DFT results

1. K2NiF4-type calcium orthogermanate: rigid-ion Morse (force field) mean atomic volume 11.7 Å3/atom [lab value: Ca2GeO4 (Pnma): volume = 14.46 Å³/atom (295 K, diffraction)]